DFT results

DFT (r2SCAN) run on V4W5Mo [#123] finished: ω_p = 6.86 eV, Fermi-surface rms average of v_F = 6.83 ×10⁵ m/s, ρ_0λ product = 7.98 ×10⁻¹⁶ Ω m², minimum unscreened plasma frequency = 6.27 eV, ω_p,max = 7.13 eV, electrical resistivity times electron mean free path (ρ·λ) for transport along the best axis = 7.26 ×10⁻¹⁶ Ω m²
DFT (r2SCAN) run on lithium potassium molybdate (KLiMoO4) [#9] finished: average Bader charge of K = 0.89 e, average Bader charge of Li = 0.90 e, average Bader charge of Mo = 2.70 e, average Bader charge of O = -1.12 e
DFT (r2SCAN) run on Dy2Mo3O10(SeO3)2·H2O [#11] finished: 5d-projected electron count per Dy site in the occupied bands = 1.1, occupied Dy 5d band centre relative to the VBM = -3.85 eV, 4d-projected electron count per Mo site in the occupied bands = 3.3, occupied Mo 4d band centre relative to the VBM = -4.99 eV, 1s-projected electron count per H site in the occupied bands = 0.4, occupied H 1s band centre relative to the VBM = -7.09 eV
DFT (r2SCAN) run on La3AuGe3 [#44] finished: ω_p = 1.84 eV, Fermi-surface rms average of v_F = 3.03 ×10⁵ m/s, ρ_0λ product = 48.3 ×10⁻¹⁶ Ω m², minimum unscreened plasma frequency = 0.48 eV, ω_p,max = 2.80 eV, electrical resistivity times electron mean free path (ρ·λ) for transport along the best axis = 22.6 ×10⁻¹⁶ Ω m²
DFT (r2SCAN) run on Sc3Mg2Zr [#123] finished: real relative permittivity (n² − k²) at 633 nm = -5.8, optical dielectric constant (imaginary part, 633 nm) = 16
r2SCAN+U run on Sr3Fe2PtO9 [#164] finished: G = 78.9 GPa, modulus of elasticity in tension = 203 GPa, Poisson's ratio = 0.29, mass density = 6.60 g/cc, B = 158 GPa, universal anisotropy index (5G_V/G_R + K_V/K_R − 6) = 0.13
r2SCAN+rVV10 run on Cs2KCu2Br7 [#139] finished: V/N = 30.2 Å^3/atom
DFT (r2SCAN) run on Ti3ZnCN [#164] finished: elastic constant C11 = 361 GPa, elastic constant C12 = 84.1 GPa, elastic constant C13 = 81.9 GPa, elastic constant C33 = 274 GPa, elastic constant C44 = 96.7 GPa, elastic constant C14 = -1.4 GPa
DFT (r2SCAN) run on Sr5LaN4 [#12] finished: ΔH_f = -0.78 eV per atom
r2SCAN+U shifted to the HSE06 gap run on BaMgMnF7 [#14] finished: long-wavelength refractive index = 1.52, optical permittivity ε_opt = 2.32, index of refraction at 589 nm = 1.54, birefringence Δn at long wavelengths = 0.059, birefringence value (Δn) at λ = 589 nm = 0.063, V-number = 61
DFT (r2SCAN) run on NbAl12 [Im-3] finished: 4d-projected electron count per Nb site in the occupied bands = 4.9, E_F-referenced center of mass of the occupied Nb 4d partial DOS = -2.04 eV, 3p-projected electron count per Al site in the occupied bands = 2.0, E_F-referenced center of mass of the occupied Al 3p partial DOS = -3.68 eV
hybrid DFT (HSE06) run on indium monotelluride (InTe) [#166] finished: theoretical direct gap E_g^dir = 0.96 eV, theoretical band gap with SOC = 0.84 eV, theoretical smallest direct gap including spin–orbit coupling (SOC) = 0.85 eV; vs lab value: InTe (tetragonal TlSe-type, I4/mcm): band gap 0.4 eV (77 K, scanning tunnelling spectroscopy)
r2SCAN+rVV10 run on C17H18O4 [Cc] finished: 2p-projected electron count per C site in the occupied bands = 2.8, occupied C 2p band centre relative to the VBM = -5.57 eV, 1s-projected electron count per H site in the occupied bands = 0.6, occupied H 1s band centre relative to the VBM = -6.15 eV, 2p-projected electron count per O site in the occupied bands = 4.3, occupied O 2p band centre relative to the VBM = -5.42 eV
r2SCAN+rVV10 run on BaLaO2Cl [P4mm] finished: zz component of the Ba electric-field-gradient tensor in its principal axis system = 7.29 ×10²¹ V/m², EFG asymmetry parameter η at the Ba site = 0.00, unsigned quadrupole coupling constant (QCC) of Ba = 41.6 MHz, highest nuclear quadrupole resonance frequency of barium = 20.8 MHz, zz component of the La electric-field-gradient tensor in its principal axis system = 19.2 ×10²¹ V/m², EFG asymmetry parameter η at the La site = 0.00
r2SCAN+rVV10 run on Ni3PdTe8 [#12] finished: average atomic basin volume of nickel from Bader analysis = 12.3 Å3, average atomic basin volume of palladium from Bader analysis = 17.4 Å3, average atomic basin volume of tellurium from Bader analysis = 29.8 Å3
DFT (r2SCAN) run on Pt2Cu3Au3 [#71] finished: elastic constant C44 = 39.2 GPa, elastic constant C55 = 66.9 GPa, elastic constant C66 = 65.8 GPa
DFT (r2SCAN) run on TiVC2 [P63/mmc] finished: average Bader charge of Ti = 1.77 e, average Bader charge of V = 1.55 e, average Bader charge of C = -1.66 e
DFT (r2SCAN) run on LaZn3Si2 [#12] finished: ε_2^inter(3 eV) = 21, ε_2^inter(5 eV) = 7.5
hybrid DFT (HSE06) run on K2TiBr4F2 [#12] finished: theoretical direct gap E_g^dir = 2.52 eV, theoretical band gap with SOC = 2.45 eV
r2SCAN+rVV10 run on EuUBr6 [C2/c], 151Eu Mössbauer spectrum finished: europium isomer shift referenced to EuF3 = -9.5 mm/s
DFT (r2SCAN) run on Ba2SrBi6Ta6O27 [Immm] finished: effective electron mass in the a direction = 0.32 mₑ, conduction-band effective mass along b = 0.32 mₑ, m_e*[001] = 32 mₑ
r2SCAN+rVV10 run on K3Y3TeS8 [#166] finished: average atomic basin volume of potassium from Bader analysis = 21.3 Å3, average atomic basin volume of yttrium from Bader analysis = 14.5 Å3, average atomic basin volume of tellurium from Bader analysis = 19.6 Å3, average atomic basin volume of sulfur from Bader analysis = 33.5 Å3
DFT (r2SCAN) run on La2Pd6GaB [#59] finished: ε_2^inter(0.5 eV) = 71, ε_2^inter(0.75 eV) = 52, ε_2^inter(1 eV) = 31, ε_2^inter(1.25 eV) = 22, ε_2^inter(1.5 eV) = 18, ε_2^inter(2 eV) = 16
r2SCAN + SOC run on BaRhSbO6 [#149] finished: magnetocrystalline anisotropy K = -5.61 MJ/m³, MCA energy = -4.9 meV per magnetic atom
DFT (r2SCAN) run on Y3IrIn5 [P-62m] finished: ω_p = 3.05 eV, Fermi-surface rms average of v_F = 5.30 ×10⁵ m/s, ρ_0λ product = 28.9 ×10⁻¹⁶ Ω m², minimum unscreened plasma frequency = 2.79 eV, ω_p,max = 3.17 eV, electrical resistivity times electron mean free path (ρ·λ) for transport along the best axis = 27.9 ×10⁻¹⁶ Ω m²
r2SCAN+rVV10 run on C12H9BrO [#9] finished: average atomic basin volume of carbon from Bader analysis = 10.8 Å3, average atomic basin volume of hydrogen from Bader analysis = 6.5 Å3, average atomic basin volume of oxygen from Bader analysis = 14.9 Å3, average atomic basin volume of bromine from Bader analysis = 38.6 Å3
DFT (r2SCAN) run on VFe4Ni3 [#71] finished: ε_2^inter(0.5 eV) = 58, ε_2^inter(0.75 eV) = 53, ε_2^inter(1 eV) = 39, ε_2^inter(1.25 eV) = 35, ε_2^inter(1.5 eV) = 38, ε_2^inter(2 eV) = 39
DFT (r2SCAN) run on Ni5AgZn6 [#65] finished: DOS at the Fermi level = 0.29 per eV per atom
r2SCAN+rVV10 run on C17H15NO [#2] finished: energy spacing of the two uppermost valence bands = 0.01 eV
DFT (r2SCAN) run on MgPt2 [I41/amd] finished: theoretical band gap with SOC = 0.00 eV
DFT (r2SCAN) run on K2AgNpO6 [I4/mmm] (remark: Its Ag is formally divalent, but has no moment here. Opposed spins weren't tried, and may lie lower and have a far wider gap, so this state and its values may be false) finished: ΔH_f = -1.88 eV per atom
r2SCAN+rVV10 shifted to the HSE06 gap run on KLiSrCl4 [#11] finished: long-wavelength refractive index = 1.64, optical permittivity ε_opt = 2.69, index of refraction at 589 nm = 1.66, birefringence Δn at long wavelengths = 0.018, birefringence value (Δn) at λ = 589 nm = 0.018, V-number = 49